Simulation summary

With LDA, we obtain for orthorhombic Ge₄PbSi₂Sn in Fmm2, #42 a density of states within about 0.2 eV of the Fermi level of 0.025 states/eV per atom.
Calculations on trigonal Ge₂Sn in P-3m1, #164 with SCAN yield a density of states within about 0.2 eV of the Fermi level of 0.151 states/eV per atom.
With RPBE, we obtain for a nanosheet of HfS₄V (+2% biaxial strain in its plane) a density of states within about 0.2 eV of the Fermi level of 0.540 states/eV per atom, a spin polarisation near the Fermi level of 97.94 %, a largest spin moment on one atom of 1.284 μB, an energy relative to the unstrained cell of 7.518 meV/atom and a mean in-plane stress, positive in tension of 1.629 N/m.
With r2SCAN, we obtain for TaWSi4 in Cmmm a density of states within about 0.2 eV of the Fermi level of 0.221 states/eV per atom.
With PBE, we obtain for orthorhombic O₃RuSr in Cmcm, #63 (remark: doubtful) a density of states within about 0.2 eV of the Fermi level of 0.527 states/eV per atom.
Calculations on Heusler FeRu₂Sn (+2.4% biaxial strain in the (001) plane, other dimensions held) with LDA yield a density of states within about 0.2 eV of the Fermi level of 0.819 states/eV per atom, a mean Fermi velocity of 2.979 10⁵ m/s, a spin polarisation near the Fermi level of 43.48 % and a largest spin moment on one atom of 3.023 μB. When unstrained FeRu2Sn (Fm-3m) is measured, the ordered moment is 3.16 μB (for Fe, 15 K, neutron powder diffraction).
With PBE, we obtain for Cu2AsBr in P3m1 (+3% uniaxial strain along [11-20]) a density of states within about 0.2 eV of the Fermi level of 0.405 states/eV per atom, a mean Fermi velocity of 4.650 10⁵ m/s, an energy relative to the unstrained cell of 1.027 meV/atom and a uniaxial stress, positive in tension of 0.549 GPa.
Calculations on cubic AgIn₂Li in F-43m, #216 with revPBE yield a density of states within about 0.2 eV of the Fermi level of 0.296 states/eV per atom and a mean Fermi velocity of 10.62 10⁵ m/s.
Calculations on TaMoS4 in P-6m2 (+2.4% biaxial strain in the (0001) plane, other dimensions held) with PBE+D3(BJ) yield a density of states within about 0.2 eV of the Fermi level of 0.405 states/eV per atom, an energy relative to the unstrained cell of 16.27 meV/atom and a mean in-plane stress, positive in tension of 6.024 GPa.
With PBEsol, we obtain for PbGe in P63mc (+0.75% biaxial strain in the (11-20) plane) a density of states within about 0.2 eV of the Fermi level of 0.181 states/eV per atom, a mean Fermi velocity of 4.831 10⁵ m/s, an energy relative to the unstrained cell of 0.894 meV/atom and a mean in-plane stress, positive in tension of 0.610 GPa.
With MS2, we obtain for B1-MoN a density of states within about 0.2 eV of the Fermi level of 0.809 states/eV per atom and a mean Fermi velocity of 6.170 10⁵ m/s.
With r2SCAN, we obtain for PtNi3Si4 in Pm a density of states within about 0.2 eV of the Fermi level of 0.284 states/eV per atom.
With PBEsol, we obtain for Si-II (-1.2% uniaxial strain along [110]) a density of states within about 0.2 eV of the Fermi level of 0.350 states/eV per atom, a mean Fermi velocity of 12.60 10⁵ m/s, an energy relative to the unstrained cell of 1.304 meV/atom and a uniaxial stress, positive in tension of -2.611 GPa.
Calculations on Pd2Ni5 in C2/m (no spin) with PBEsol yield a density of states within about 0.2 eV of the Fermi level of 2.888 states/eV per atom and an energy relative to the ferromagnetic start of 62.93 meV per Ni atom.
With PBEsol, we obtain for TaNbN2 in P-6m2 (+4.5% uniaxial strain along [11-20], other dimensions held) a density of states within about 0.2 eV of the Fermi level of 0.076 states/eV per atom, an energy relative to the unstrained cell of 38.74 meV/atom and a uniaxial stress, positive in tension of 24.78 GPa.
With PBEsol, we obtain for rhombohedral CSi₉ in R3m, #160 a density of states within about 0.2 eV of the Fermi level of 0.060 states/eV per atom.
With SCAN, we obtain for Sn3Ge7 in R3m (remark: doubtful) a density of states within about 0.2 eV of the Fermi level of 0.043 states/eV per atom.
Calculations on cubic NZr with BLYP yield a density of states within about 0.2 eV of the Fermi level of 0.357 states/eV per atom, a mean Fermi velocity of 9.655 10⁵ m/s, a shear modulus (Hill average) of 135.2 GPa, a Young's modulus (Hill average) of 339.1 GPa, an elastic constant C11 of 468.2 GPa and an elastic constant C12 of 111.1 GPa. Measurements on it find a shear modulus of 160 GPa, a Young's modulus of 500 GPa (cubic), a C11 of 471 GPa (rock salt) and a C12 of 88 GPa (rock salt).
With PBE, we obtain for trigonal CrMo₂N₄V in P-3m1, #164 (remark: doubtful) a density of states within about 0.2 eV of the Fermi level of 0.600 states/eV per atom.
Calculations on alpha-Sr2CrO4 in I4/mmm (at 6 GPa) with PBEsol yield a density of states within about 0.2 eV of the Fermi level of 0.343 states/eV per atom, a spin polarisation near the Fermi level of 86.74 % and a largest spin moment on one atom of 1.655 μB.
With PW91, we obtain for hexagonal BiCu in P6₃/mmc, #194 a density of states within about 0.2 eV of the Fermi level of 0.415 states/eV per atom and a mean Fermi velocity of 8.614 10⁵ m/s.
Calculations on rock-salt AsLa in Fm-3m, #225 with WC (remark: doubtful) yield a density of states within about 0.2 eV of the Fermi level of 0.113 states/eV per atom.
Calculations on orthorhombic Ga₂InN₂Sb in Imm2, #44 (+1% biaxial strain in the (001) plane) with PBEsol yield a density of states within about 0.2 eV of the Fermi level of 0.195 states/eV per atom and a mean in-plane stress, positive in tension of 1.431 GPa.
Calculations on trigonal CSi₃Sn₄ in P3m1, #156 with PBE yield a density of states within about 0.2 eV of the Fermi level of 0.095 states/eV per atom.
Calculations on tetragonal AgAuSn in I4/mmm, #139 with r2SCAN yield a density of states within about 0.2 eV of the Fermi level of 0.329 states/eV per atom.
With PBE, we obtain for tetragonal N₃Nb₂Ti in I4/mmm, #139 a density of states within about 0.2 eV of the Fermi level of 0.460 states/eV per atom.
Calculations on GeBiGaTe4 in I-4m2 with LDA yield a density of states within about 0.2 eV of the Fermi level of 0.613 states/eV per atom.
Calculations on a nanosheet of S₄VW with PBE yield a density of states within about 0.2 eV of the Fermi level of 0.497 states/eV per atom.
With LDA (VWN), we obtain for L12 Pt₃Sn (at 4 GPa) a density of states within about 0.2 eV of the Fermi level of 0.294 states/eV per atom and a mean Fermi velocity of 3.152 10⁵ m/s.
With PBE, we obtain for trigonal Bi₂CrMnYb in P3m1, #156 (+2% biaxial strain in the (0001) plane) (remark: 4f moments left out) a density of states within about 0.2 eV of the Fermi level of 0.508 states/eV per atom, a spin polarisation near the Fermi level of -50.84 %, a largest spin moment on one atom of 3.930 μB, an energy relative to the unstrained cell of 3.385 meV/atom and a mean in-plane stress, positive in tension of 1.044 GPa.
With PBEsol, we obtain for orthorhombic GeIr in Pnma, #62 (+0.5% biaxial strain in the (001) plane) a density of states within about 0.2 eV of the Fermi level of 0.568 states/eV per atom, an energy relative to the unstrained cell of 0.558 meV/atom and a mean in-plane stress, positive in tension of 1.411 GPa.
With PBE+D3(BJ), we obtain for monoclinic Cl₂Sb₂ScTa in P2/m, #10 (at 2 GPa) a density of states within about 0.2 eV of the Fermi level of 0.496 states/eV per atom.